Calculated properties

1. C15 NbCr2: r2SCAN0 volume 16.2 Å3/atom; vs expt.: volume = 14.13 Å³/atom (diffraction)
2. D022 niobium trialuminide [#139]: PET-OMat (a learned potential that was trained on PBE), at its own relaxed structure and not DFT's volume 16.0 Å3/atom
3. TbN [Fm-3m]: revPBE volume 15.4 Å3/atom; vs expt.: volume = 15.01 Å³/atom (diffraction)
4. Re4Si7 [#8]: DFT (r2SCAN) volume 13.7 Å3/atom
5. RbPb2Cl5 [P21/c]: DFT (r2SCAN) volume 28.7 Å3/atom
6. cesium hexafluorohafnate (Cs2HfF6) [#164]: revTPSS volume 20.6 Å3/atom; vs expt.: volume = 19.65 Å³/atom (diffraction)
7. Ni4B3 [#62]: DFT (PBE) volume 8.4 Å3/atom; vs expt.: volume = 8.36 Å³/atom (diffraction)
8. D024 ZrPd3 [#194]: PET-MAD (a learned potential that was trained on r2SCAN), at its own relaxed structure and not DFT's volume 16.0 Å3/atom; vs expt.: volume = 15.74 Å³/atom (diffraction)
9. Pt5Se4 [P21/c]: PET-MAD (a learned potential that was trained on r2SCAN), at its own relaxed structure and not DFT's volume 18.9 Å3/atom; vs expt.: volume = 18.35 Å³/atom (diffraction)
10. gamma-CuTi-type TiAg: PET-OMat (a learned potential that was trained on PBE), at its own relaxed structure and not DFT's volume 17.5 Å3/atom; vs expt.: TiAg (P4/mmm): volume = 17.17 Å³/atom (diffraction)
11. La2ZrS5 [#62]: SCAN volume 22.1 Å3/atom; vs expt.: volume = 21.71 Å³/atom (100 K, diffraction)
12. calcite-type gallium borate [#167]: DFT (PBEsol) volume 8.6 Å3/atom; vs expt.: volume = 8.53 Å³/atom (100 K, diffraction)
13. cesium silver antimony chloride double perovskite: vdW-DF-cx volume 29.9 Å3/atom; vs expt.: volume = 30.32 Å³/atom (213 K, diffraction)
14. Y3Ga5O12 [Ia-3d]: vdW-DF-cx volume 11.6 Å3/atom; vs expt.: volume = 11.55 Å³/atom (diffraction)
15. aluminum arsenide (AlAs): HSE06+D3 volume 22.1 Å3/atom; vs expt.: volume = 22.67 Å³/atom (diffraction)
16. MnPt [P4/mmm]: RPBE volume 15.1 Å3/atom; vs expt.: volume = 13.79 Å³/atom (diffraction)